## Fe6Co2PtNi3 in Pm, +2.4% biaxial strain in the (001) plane
SevenNet-0 (machine-learned potential) results
V/N: 11.9 Å³ per atom

## Sn2InAl3O8 in #8
HSE06@PBE results
calculated electronic band gap: 2.10 eV

## TmCoGe in #62
DFT (PBE) results
unit-cell edge length a: 6.798 Å
cell length b: 4.201 Å
unit-cell parameter c: 7.134 Å

## TiRuTe in #216, at the lattice parameters of TiFeTe
MACE-MPA-0 (machine-learned potential) results
polycrystalline longitudinal sound velocity: 6.191 km s⁻¹
transverse elastic wave velocity in the polycrystal: 2.104 km s⁻¹
θ_D from the mean sound velocity: 280.7 K

## cubic strontium manganite, P = 4.5 GPa
rVV10 results
DOS within ~0.2 eV of E_F: 0.384 states/eV per atom
DOS spin polarization near E_F: 88.90 %
isotropic shear modulus μ (Hill approximation): 117.5 GPa
aggregate Young's modulus Y (VRH): 293.0 GPa
elastic constant C11: 344.2 GPa
elastic constant C12: 117.0 GPa

## rock-salt InN in Fm-3m, -2.25% biaxial strain in the (001) plane
DFT (PBE) results
DOS within ~0.2 eV of E_F: 0.017 states/eV per atom
E_strain: 11.76 meV/atom
average of the two in-plane principal stresses (tension taken as positive): -6.741 GPa

## TiBiSc2O6 in #155, P = 4 GPa
AM05+U results
magnetic moment per atom: 0.08 Bohr magnetons per atom

## SbBN2 in #164
rev-vdW-DF2 results
V/N: 14.0 Å³ per atom

## W2Mo2S5Se3 in P3m1, +3.6% biaxial strain in the (0001) plane
r2SCAN+D3(BJ) results
V/N: 19.9 Å³ per atom

## Sb in Im-3m
DFT (PBE) results
V/N: 27.1 Å³ per atom
measured: Sb (R-3m): volume 30.20 Å³/atom (diffraction)

## KRbSn2O3 in #166, +0.8% (0001) biaxial strain
DFT-LDA results
V/N: 21.1 Å³ per atom

## Hf2PbC in P63/mmc
r2SCAN meta-GGA results
DOS within ~0.2 eV of E_F: 0.351 states/eV per atom

## MoPd2NiGe2 in #115, -0.8% (100) biaxial strain
DFT (PBEsol) results
remark: doubtful: the cells may differ in a second way, such as a distortion that only some of them made, so their differences needn't come from the stated change
DOS within ~0.2 eV of E_F: 0.949 states/eV per atom
E_strain: -0.070 meV/atom

## WIr in #221
LAK results
DOS within ~0.2 eV of E_F: 1.529 states/eV per atom
average Fermi velocity: 4.824 10⁵ m/s

## Sc5Al2P7 in #12, +2% equibiaxial strain in (010), other strain components zero
r2SCAN meta-GGA results
mean nearest-neighbor separation: 2.594 Å
shortest P–neighbor distance in the first coordination shell: 2.524 Å
longest P–X distance (X = first-shell neighbor): 2.755 Å

## W3S4Se2, 2D sheet, biaxially strained in plane by -1.2%
GFN1-xTB (tight binding) results
remark: doubtful
CBM effective mass: 0.84 m0

## BiFeO2S in #99, uniaxial strain ∥ [110]: +4.5%, transverse dimensions constant
DFT (PBE) results
mean nearest-neighbor separation: 2.157 Å
shortest Bi–neighbor distance in the first coordination shell: 2.378 Å
longest Bi–X distance (X = first-shell neighbor): 2.379 Å

## ZnCd3S4 in #8, uniaxial strain ∥ [001]: +1%
DFT (PBEsol) results
E_strain: 0.370 meV/atom
axial stress under uniaxial loading (tensile positive): 0.579 GPa

## Sc2ZnSnO6 in #187
rigid-ion Morse (force field) results
remark: without LO-TO splitting
highest phonon wavenumber at q = 0 (without LO–TO splitting): 752 cm-1

## TlGaSeTe in P4mm
r2SCAN meta-GGA results
ΔH_f: -0.11 eV atom⁻¹

## TiSn3S2Se6 in P3m1, at 4.5 GPa
PBE0 results
calculated direct gap E_g,dir: 1.359 eV

## FePd6In in #123, at the lattice parameters of FePd6Au
PW91 results
DOS within ~0.2 eV of E_F: 0.710 states/eV per atom
DOS spin polarization near E_F: -14.78 %
highest spin magnetic moment among all atomic sites: 3.321 Bohr magnetons

## HfZr2N3 in #164, uniaxial strain ∥ [11-20]: -1.2%
r2SCAN meta-GGA results
V/N: 11.8 Å³ per atom

## Fe4As in #215
DFT (PBE) results
density: 6.433 g/cm³
mean nearest-neighbor separation: 2.242 Å
unit-cell edge length a: 4.254 Å
⟨d_NN⟩ (As site, 4-fold coordination): 2.242 Å